First-principles data

Formula	Symmetry	System	Method	Result	measured
NbReS4	-	2D form	PBEsol	EA 4.55 eV	-
V3BiSb	#166	(0001) biaxial strain, ε = +1%	PET-OMat-S (machine-learned potential)	volume 18.6 Å³ per atom	-
NaZnCO3F	#187	4 GPa	PBE	electron effective mass m* 0.43 m₀	-
ordered Mg0.75Zn0.25O	#221	-	PBE	volume 9.9 Å³ per atom	-
wolframite-type ScTaO4	P2/c	-4.5% biaxial strain in the (001) plane, other dimensions held	BLYP	elastic strain energy 64.82 meV atom⁻¹; half-trace of the in-plane stress tensor (compression negative) -20.61 GPa	-
NaCoHf2F11	C2/m	-	PBE+U	unit-cell parameter a 9.158 Å; length of lattice vector b 6.769 Å; lattice parameter c 7.783 Å; conventional unit cell angle β 115.8 °	-
hexagonal BaZrSe3	P63/mmc	-	r²SCAN	formation enthalpy -1.88 eV per atom	-
BiAsSeTe2	#160	-	PBE+D3(BJ)	ρ 7.233 g/cm3; nearest-neighbor distance averaged over all atoms 2.922 Å; unit-cell parameter a 4.125 Å; lattice parameter c 28.89 Å; mean bond length between the As site and its 6 nearest neighbours 2.854 Å	-
ordered W0.5Mo0.5N	#25	uniaxial strain ∥ [010]: +1.5%, transverse dimensions constant	r²SCAN	nearest-neighbor distance averaged over all atoms 2.182 Å; minimum distance from W to its nearest neighbors 2.162 Å; longest W–neighbour distance in the first coordination sphere 2.209 Å	-
Mg2SnSe6O	-	2D form	HSE06@PBE	computed E_gap 2.53 eV	-
CuAu-ordered Ga0.5Al0.5As	-	-	PET-MAD-S 1.6 (machine-learned potential)	Hill-averaged shear modulus GH 39.93 GPa; isotropic Young's modulus in the Voigt–Reuss–Hill (VRH) scheme 99.84 GPa; isotropic Poisson ratio (VRH) 0.250; hardness (Vickers, empirical estimate) 6.030 GPa; longitudinal sound speed in the polycrystalline material 5.176 km s⁻¹; transverse sound velocity vt of the polycrystalline aggregate 2.988 km s⁻¹	-
AlN	#225	-	PBEsol+D3	volume 8.2 Å³ per atom	AlN (P63mc): volume 10.43 Å³/atom (diffraction)